Task: estimate the MACE-MPA-0 (machine-learned potential) result for orthorhombic CrFe$_{3}$ (Pmmn, #59).
Answer: G$_{H}$ 66.65 GPa, Hill Young's modulus E$_{H}$ 166.2 GPa, Hill-averaged Poisson ratio 0.247, longitudinal sound velocity v$_{l}$ (polycrystalline) 4.857 km/s, transverse elastic wave velocity in the polycrystal 2.816 km/s and Θ$_{D}$ (elastic) 420.3 K

Q: What does r2SCAN+rVV10 give for orthorhombic AlO$_{4}$W (Cmmm, #65)?
A: The atomic volume is 10 Å³ per atom.
In the lab, AlO4W (C2/m) shows a volume of 9.78 Å³/atom (diffraction).